Within PBEsol, MgCdTe2 (P3m1) (at p = 2 GPa) is found to have an a of 4.505 angstrom, a c-axis lattice parameter of 7.349 angstrom, a D_calc of 5.039 g/cm3, an avg. NN distance rNN of 2.751 angstrom, a shortest bond length from Te to its first coordination sphere of 2.740 angstrom and a maximum distance from Te to its first-shell neighbors of 2.774 angstrom.

Within vdW-DF-cx, WTaS2Se2 (P3m1) is found to have a density of electronic states g(E) within roughly 0.2 eV on either side of the Fermi level of 0.436 states/eV per atom.

Within PBE, CrPtPdNi (Cmmm) is found to have a net spin moment of 0.59 Bohr magnetons per atom.

Within PBE, HfZr3N4 (P4/mmm) (+2.4% biaxial strain in the (001) plane) is found to have an a of 3.319 angstrom, a c-axis lattice parameter of 9.057 angstrom, a D_calc of 8.460 g/cm3, an avg. NN distance rNN of 2.253 angstrom, a shortest bond length from Hf to its first coordination sphere of 2.232 angstrom and a maximum distance from Hf to its first-shell neighbors of 2.347 angstrom.

TiN (P63/mmc) was studied in LDA, where its density of electronic states g(E) within roughly 0.2 eV on either side of the Fermi level equals 0.563 states/eV per atom.

Within PBE, Li2Co3SbO8 (R-3m) is found to have a D_calc of 5.190 g/cm3, an avg. NN distance rNN of 1.947 angstrom, an a of 5.789 angstrom, a c-axis lattice parameter of 14.57 angstrom and an average distance from the Sb site to its 6 nearest neighbors of 2.030 angstrom.

BaSrCaMgSn2O8 (P3m1) was studied in RPBE, where its computed minimum direct energy gap equals 2.194 eV.

Within HSE06, In2PAs (P-4m2) (shear strain of +4.5% between the [001] and [100] directions) (remark: doubtful: the step to a band edge, which was taken from another method's bands, may not hold here) is found to have a computed bandgap of 0.46 eV.

Within PBEsol, B2 MgAg is found to have a cell volume per atom of 17.7 A^3/atom. Measurements on it find a volume of 18.00 Å³/atom (diffraction).

GeSi3 (R3m) was studied in GW (G0W0@PBE), where its computed minimum direct energy gap equals 1.795 eV.

LaYAl2O6 (P4/mmm) (at p = 7.5 GPa) was studied in HSE06@PBE, where its computed minimum direct energy gap equals 5.351 eV.

TiNbMoSi6 (P2) ((001) in-plane biaxial strain of +2.4%) was studied in PBE, where its computed bandgap equals 0.00 eV.

Within GFN1-xTB (tight binding), W4Se7S (Cm) is found to have a harmonic mean of the directional hole effective masses of 0.791 m0.

Within r2SCAN+rVV10, InTe (P63/mmc) (under uniaxial strain of -0.75% in the [11-20] direction) is found to have a total energy per atom referenced to zero strain of 0.314 meV per atom and a σ (uniaxial, tension positive) of -0.377 GPa.

Within PBE, CdZnSn2Sb4 (I-4) is found to have a cell volume per atom of 34.4 A^3/atom.

CdZnS2 (P3m1) (-3% equibiaxial strain in (11-20), other strain components zero) was studied in Stillinger-Weber (force field), where its lowest optical phonon frequency at Γ (imaginary shown as negative) equals 117.1 1/cm.